DFT results

In5P3Bi2 (space group No. 119), (1 0 0)-oriented surface, 6.6 Å thin film by revPBE => work function 4.19 eV
Al4P3Sb (space group P1), Ge substituting for P (site 2 of 3), 1 in 12 by LDA (remark: doubtful: it includes the strain energy of another functional's geometry) => energy of substitution 1.91 eV
L12 Ir3Ta, neutral interstitial C, supercell of 32 atoms, under iridium-rich conditions by PET-OMat-S (machine-learned potential) => formation energy 2.01 eV
LiNbO3-type manganese metastannate by PBE (remark: not the ground state) => mean atomic volume 12.2 Å3/atom; vs experimental value: MnSnO3 (R-3): volume = 12.02 Å³/atom (diffraction)